{"compound": "Ga2AlN3", "space_group": "Cc", "system": "neutral Ga vacancy (site 1 of 2), 36-atom cell", "method": "DFT-PBEsol", "calculated widest gap near the Fermi level [eV]": 1.839, "calculated gap between filled and empty levels [eV]": 0.075, "lab value": "Ga2AlN3 (alloy, P63mc): band gap = 4.09 eV (film, photoluminescence peak)"}
{"compound": "rhombohedral Sr3Ag2 intermetallic", "space_group": "R-3, #148", "system": "V_Ag[0], 30-atom simulation cell, Ag-rich chemical potentials", "method": "DFT-PBEsol", "formation energy [eV]": 0.7}